{"formula": "Cr3Si-type PtV₃", "xc": "DFT (PBE)", "lattice parameter a [Å]": 4.811, "ρ [g/cm³]": 10.38, "average nearest-neighbor distance [Å]": 2.476, "shortest Pt–neighbor distance in the first coordination shell [Å]": 2.689, "longest center-to-vertex distance in the Pt coordination polyhedron [Å]": 2.689, "lab value": "a = 4.814 Å (A15)"}
{"formula": "Au₄BN₂Cl", "sg": "P4/mmm", "xc": "DFT (PBEsol)", "lowest q = 0 optical phonon frequency ν_opt (minus sign if imaginary) [cm-1]": -44.74}
{"formula": "SnMn₃", "sg": "P6₃/mmc", "case": "+0.8% biaxial strain in the (0001) plane", "xc": "DFT (PBEsol)", "remark": "doubtful", "density of states within about 0.2 eV of the Fermi energy [states/eV per atom]": 0.975, "spin polarisation near the Fermi level [%]": 15.57}
{"formula": "silicon carbide (SiC)", "sg": "R3m", "xc": "GFN1-xTB (tight binding)", "remark": "doubtful: it relaxed to a cell whose proportions differ from the given one's by over 8%", "average volume per atom [Å3/atom]": 12, "lab value": "SiC (P3m1): volume = 10.33 Å³/atom (diffraction)"}
{"formula": "wurtzite gallium arsenide", "sg": "P6₃mc", "case": "+2% biaxial strain in the (10-10) plane, other dimensions held", "xc": "GW (G0W0 from PBE)", "calculated Eg (direct) [eV]": 0.858, "lab value": "unstrained GaAs (F-43m): band gap = 1.43 eV (bulk)"}
{"formula": "ordered AlAs₀.₅Sb₀.₅", "sg": "P4̄m2", "case": "-3% uniaxial strain along [100]", "xc": "rVV10", "hole conductivity effective mass (directional harmonic mean) [mₑ]": 0.180}
{"formula": "MoSTe", "sg": "R3m", "case": "+3.6% biaxial strain in the (0001) plane", "xc": "PBE+D3(BJ)", "perpendicular strain ε⊥ along the (0001) normal [%]": -2.120}
{"formula": "Cd₅CoO₆", "sg": "P3m1", "xc": "DFT (PBEsol)", "calculated band gap [eV]": 0.0}
{"formula": "SnTiPbBaO₆", "sg": "P4/nmm", "xc": "SevenNet-l3i5+D3(BJ) (machine-learned potential)", "highest Gamma-point phonon wavenumber of the calculated cell [cm-1]": 765.4, "relative energy E_rel (reference: F4̄3m ordering) [meV/atom]": -0.627}
{"formula": "Pb₃Si", "sg": "R3m", "xc": "DFT (PBE)", "ΔHf [eV/atom]": 0.4}
{"formula": "Mg2GeO4", "sg": "Fd-3m", "xc": "AM05", "hole conductivity effective mass (directional harmonic mean) [mₑ]": 0.894}
{"formula": "Ag6InSn", "sg": "Pmm2", "xc": "PET-OMat-S (machine-learned potential)", "remark": "without LO-TO splitting", "ω_max(Γ) [cm-1]": 168}
{"formula": "palmierite-type Ba3Nb2O8", "sg": "R-3m", "xc": "DFT (r2SCAN)", "lattice parameter a [Å]": 6.060, "c lattice constant [Å]": 21.35, "ρ [g/cm³]": 5.324, "average nearest-neighbor distance [Å]": 2.030, "longest center-to-vertex distance in the Ba coordination polyhedron [Å]": 2.782, "lab value": "a = 6.048, c = 21.289 Å (diffraction)"}
{"formula": "cubic tungsten(VI) oxide", "case": "+0.5% biaxial strain in the (001) plane", "xc": "DFT (PBEsol)", "energy difference ΔE with respect to the unstrained lattice [meV/atom]": 1.314, "direction-averaged in-plane stress σip (positive for tension) [GPa]": 3.314}
{"formula": "Al4TeSe2S", "case": "sheet", "xc": "PBEsol+D3", "effective mass of electrons [mₑ]": 0.45}
{"formula": "tetracobalt nitride (Co₄N)", "sg": "Pm3̄m", "xc": "r2SCAN+rVV10", "density of states within about 0.2 eV of the Fermi energy [states/eV per atom]": 0.959, "spin polarisation near the Fermi level [%]": -78.78, "maximum local spin moment [Bohr magnetons]": 2.076, "lab value": "Co4N (Pm-3m): ordered moment = 1.48 μB (film, for Co, 300 K, XMCD)"}